## rhombohedral C2TaZr (R-3m)
PET-OMat-S (machine-learned potential) results
mean atomic volume: 12.0 A^3/atom

## GaLuO3 (R3)
DFT (r2SCAN) results
mean atomic volume: 11.9 A^3/atom

## ZnHgSeTe (R3m)
PET-OMat-S (machine-learned potential) results
bulk modulus B0: 41 GPa

## trigonal ordered SnS0.5Se1.5 (P3m1)
PBE+D3(BJ) results
mean atomic volume: 24.8 A^3/atom

## orthorhombic ordered Ca0.5Sr0.5ZrO3 (Amm2)
vdW-DF2 results
hole effective mass (harmonic mean over directions): 1.701 m_0

## tetragonal ordered FeS0.25Te0.75 (I4mm), at p = 3 GPa
DFT-LDA results
net magnetization: 0.88 μ_B/atom

## pyrochlore Mn2O7Y2
r2SCAN+rVV10 results
net magnetization: 0.55 μ_B/atom
measured: saturation moment per atom 0.4818 μB (powder, 5 K, magnetization versus field)

## tetragonal Co3PtSi4Tm2 (P-4m2)
DFT (PBE) results
E_f: -0.87 eV atom⁻¹

## monoclinic Cu5Ni3 (P2/m)
DFT (PBE) results
mean atomic volume: 11.4 A^3/atom

## reidite (O4SiZr), under biaxial strain of -0.5% in the (001) plane
SevenNet-0+D3(BJ) (machine-learned potential) results
strain energy Es: 0.666 meV atom⁻¹
mean in-plane normal stress in the tension-positive convention: -2.146 GPa

## trigonal BHf4NW2 (P-3m1)
revPBE results
D(E) averaged from about 0.2 eV below to about 0.2 eV above EF: 1.027 states/eV per atom

## cubic MgO3Sn (Pm-3m)
DFT (PBE) results
density: 4.862 g cm⁻³
average nearest-neighbor distance ⟨dNN⟩: 2.180 Å
lattice constant a: 4.026 Å
Mg-site bond length averaged over the 12 nearest neighbours: 2.847 Å

## orthorhombic Al3EuGaRh (Pmma)
PBE+U results
net magnetization: 0.00 μ_B/atom

## tetragonal CeMoSi (P4/nmm)
MACE-MPA-0 (machine-learned potential) results
mean atomic volume: 20.2 A^3/atom

## alpha-CTa2 (P-3m1), under biaxial strain of -2.4% in the (0001) plane
PET-MAD-S 1.6 (machine-learned potential) results
strain energy Es: 22.57 meV atom⁻¹
mean in-plane normal stress in the tension-positive convention: -11.13 GPa

## monoclinic O7ScSi2Y (C2), under biaxial strain of -0.5% in the (001) plane
DFT (PBE) results
mean atomic volume: 12.4 A^3/atom

## rocksalt FNa (Fm-3m), under biaxial strain of +1% in the (111) plane
PBE0@PBE results
calculated band gap: 8.92 eV
measured: unstrained FNa (Fm-3m): band gap 11.5 eV (approximate value)

## hexagonal FeNbS4 (P-6m2), FM ordering
PBE+D3(BJ) results
D(E) averaged from about 0.2 eV below to about 0.2 eV above EF: 0.655 states/eV per atom
spin polarization near EF: -14.15 %
maximum site-projected spin moment: 1.565 μB

## trigonal Te
PET-OMAD-S+D3(BJ) (machine-learned potential) results
remark: doubtful; without LO-TO splitting
highest Γ-point phonon frequency: 106 cm⁻¹
measured: highest zone-centre phonon 142 cm⁻¹ (Raman)

## rhombohedral CGe4Si5 (R3m), +2% axial strain in the [0001] direction
GFN1-xTB (tight binding) results
D(E) averaged from about 0.2 eV below to about 0.2 eV above EF: 0.074 states/eV per atom
strain energy Es: 3.782 meV atom⁻¹
uniaxial stress (tension positive): 2.892 GPa

## trigonal ordered Ge0.5Si0.5O2 (P321), under biaxial strain of -0.8% in the (0001) plane
DFT (r2SCAN) results
lattice constant a: 5.064 Å
c-axis lattice parameter: 8.909 Å
density: 2.765 g cm⁻³
average nearest-neighbor distance ⟨dNN⟩: 1.659 Å
min. Ge–1NN distance: 1.717 Å
largest Ge–ligand distance in the first coordination shell: 1.742 Å

## tetragonal HfNbO6Sr2 (P4/mmm)
DFT-LDA results
D(E) averaged from about 0.2 eV below to about 0.2 eV above EF: 0.208 states/eV per atom

## tetragonal Co2HfSi2 (I4/mmm)
DFT (PBE) results
mean atomic volume: 13.3 A^3/atom

## orthorhombic FeNiPdPt (Pmmm)
SevenNet-0 (machine-learned potential) results
shear modulus (VRH average): 57.02 GPa
VRH Young's modulus: 151.4 GPa

## GeSn2 (P-3m1), at 1.5 GPa
DFT (PBE) results
lattice constant a: 4.441 Å
c-axis lattice parameter: 10.92 Å
density: 5.521 g cm⁻³
average nearest-neighbor distance ⟨dNN⟩: 2.669 Å
min. Ge–1NN distance: 2.655 Å
largest Ge–ligand distance in the first coordination shell: 2.698 Å

## orthorhombic N2TiW (Pmm2)
DFT (PBEsol) results
bulk modulus B0: 352 GPa

## Pb4SSeTe2 (Pmm2), +1.6% biaxial strain in the (001) plane
DFT (PBE) results
mean atomic volume: 32.7 A^3/atom

## monoclinic Al6Ga2NP7 (Cm), shear strain of +3% between the [001] and [010] directions
GFN1-xTB (tight binding) results
strain energy Es: 1.785 meV atom⁻¹
shear component of the stress tensor: 0.931 GPa

## NaLiMn2S4 (Pmm2), +0.5% biaxial strain in the (001) plane
DFT (PBE) results
remark: not the ground state
lattice constant a: 3.497 Å
cell length b: 5.320 Å
c-axis lattice parameter: 7.623 Å
density: 3.138 g cm⁻³
average nearest-neighbor distance ⟨dNN⟩: 2.463 Å
min. Na–1NN distance: 2.677 Å

## orthorhombic IrMoO4 (Cmmm), at p = 5 GPa
DFT (PBE) results
remark: not the ground state
mean atomic volume: 11.0 A^3/atom

## trigonal Ga5InN6 (P31m), under biaxial strain of +2% in the (10-10) plane
DFT (PBEsol) results
mean atomic volume: 12.3 A^3/atom

## rhombohedral BC2Nb (R3m)
DFT (PBE) results
calculated band gap: 0.00 eV